Calculated properties

Within r²SCAN+U, K₂CrReO₆ (R3) is found to have a net magnetization of 0.00 Bohr magnetons per atom.
Within DFT (PBE), NpBi (P4/mmm) is found to have a net magnetization of 2.38 Bohr magnetons per atom.
Measurements on CuFeO2 (delafossite, rhombohedral, R-3m) find a saturation moment per atom of 1.25 μB (powder, in a saturating field, 8 K, pulsed-field magnetization). Within DFT (r2SCAN), CuFeO₂ (I4̄m2) is found to have a net magnetization of 0.00 Bohr magnetons per atom.
UAlSi (P63/mmc) was studied in DFT (r2SCAN), where its net magnetization equals 0.00 Bohr magnetons per atom.
Within DFT (r2SCAN), ordered Mg₀.₄Zn₀.₆S (C2) is found to have a net magnetization of 0.00 Bohr magnetons per atom.
Within r²SCAN+U, FeAlNbO₆ (P1) is found to have a net magnetization of 0.44 Bohr magnetons per atom.
Within r²SCAN+rVV10, LiUF₆ (R3̄) is found to have a net magnetization of 0.12 Bohr magnetons per atom.
NiThI (P3̄m1) was studied in r²SCAN+rVV10, where its net magnetization equals 0.00 Bohr magnetons per atom.
Within r²SCAN+rVV10, VSCl (Pmmn) (remark: the magnetic order is undecided) is found to have a net magnetization of 0.67 Bohr magnetons per atom.
Within DFT (r2SCAN), SrFeGe (P2₁/m) is found to have a net magnetization of 0.00 Bohr magnetons per atom.
Within DFT (PBE), Pb₂Hf₅O₁₂ (C2) is found to have a net magnetization of 0.00 Bohr magnetons per atom.
LuMnSi₂ (Cmcm) was studied in DFT (r2SCAN), where its net magnetization equals 0.53 Bohr magnetons per atom.
Within DFT (r2SCAN), Ag₃Cu₂Au₃S₄ (R3̄m) is found to have a net magnetization of 0.00 Bohr magnetons per atom.
Within r²SCAN+rVV10, K₄Ra₂SnAs₄ (P6₃) is found to have a net magnetization of 0.00 Bohr magnetons per atom.
EuY₂O₄ (Fd3̄m) was studied in DFT (r2SCAN), where its net magnetization equals 0.00 Bohr magnetons per atom.
Within DFT (r2SCAN), filled skutterudite SrRu₄Sb₁₂ is found to have a net magnetization of 0.00 Bohr magnetons per atom.
Cs₃Cr₂F₁₂ (Cm) was studied in r²SCAN+U (remark: the magnetic order is undecided), where its net magnetization equals 0.00 Bohr magnetons per atom.
Within r²SCAN+rVV10, AgNiCl4 (P2/m) (remark: the magnetic order is undecided) is found to have a net magnetization of 0.00 Bohr magnetons per atom.
MoClF₂ (I4₁/amd) was studied in r²SCAN+U, where its net magnetization equals 0.00 Bohr magnetons per atom.
LuCuSn (F4̄3m) was studied in DFT (PBE), where its net magnetization equals 0.00 Bohr magnetons per atom.
Within r²SCAN+rVV10, Ca₂CrCl₆ (P1̄) is found to have a net magnetization of 0.00 Bohr magnetons per atom.
Within r²SCAN+U, MgV2O3 (Immm) is found to have a net magnetization of 0.00 Bohr magnetons per atom.
Within r²SCAN+U+rVV10, MnBr2 (P-1) is found to have a net magnetization of 1.11 Bohr magnetons per atom.
Within DFT (r2SCAN), ScMnH₈ (P4̄2m) is found to have a net magnetization of 0.00 Bohr magnetons per atom.